{"compound": "rhombohedral B5AlN4P2", "space_group": "R3", "system": "under biaxial strain of +0.5% in the (0001) plane", "method": "PBEsol", "volume [Å³ per atom]": 9}
{"compound": "MnRuSe2", "space_group": "P-4m2", "method": "LDA", "volume [Å³ per atom]": 19}
{"compound": "rhombohedral CdTe", "space_group": "R3m", "method": "PBEsol", "volume [Å³ per atom]": 34, "experiment": "CdTe (F-43m): volume 34.01 Å³/atom (diffraction)"}
{"compound": "hexagonal Pd2Ge3", "space_group": "P6_3/mmc", "method": "HSE06", "volume [Å³ per atom]": 17}
{"compound": "monoclinic Ti2NbWC3", "space_group": "Cm", "method": "PBEsol", "volume [Å³ per atom]": 11}
{"compound": "rhombohedral Ti3Ni4", "space_group": "R-3", "method": "PBEsol", "volume [Å³ per atom]": 13, "experiment": "volume 13.23 Å³/atom (diffraction)"}
{"compound": "monoclinic CuAlSSe", "space_group": "C2", "method": "HSE06", "volume [Å³ per atom]": 20}
{"compound": "tetragonal Sc2MoO6", "space_group": "I-42m", "method": "HSE06", "volume [Å³ per atom]": 12}
{"compound": "triclinic C8H26Al2N4", "space_group": "P-1", "system": "3 GPa", "method": "r²SCAN+D3(BJ)", "volume [Å³ per atom]": 7}
{"compound": "tetragonal Hf8Cr", "space_group": "I4/mmm", "method": "PET-OMat-S (machine-learned potential)", "volume [Å³ per atom]": 21}
{"compound": "tetragonal BaRuAs", "space_group": "P4/nmm", "method": "r²SCAN+D3(BJ)", "volume [Å³ per atom]": 28}
{"compound": "ZrS3", "space_group": "P21/m", "system": "-2.25% uniaxial strain along [001]", "method": "GFN1-xTB (tight binding)", "remark": "doubtful: it relaxed to a cell whose proportions differ from the given one's by over 8%", "volume [Å³ per atom]": 19}
{"compound": "tetragonal BaNiPdP4", "space_group": "I-4m2", "method": "SevenNet-l3i5 (machine-learned potential)", "volume [Å³ per atom]": 19}
{"compound": "hexagonal Pt2Al3", "space_group": "P6_3/mmc", "system": "6 GPa", "method": "PBEsol", "volume [Å³ per atom]": 16}
{"compound": "CsKI2O6", "space_group": "Pm", "method": "MACE-MPA-0+D3(BJ) (machine-learned potential)", "volume [Å³ per atom]": 19}
{"compound": "orthorhombic InYSe2", "space_group": "Cmme", "method": "SevenNet-0 (machine-learned potential)", "volume [Å³ per atom]": 26}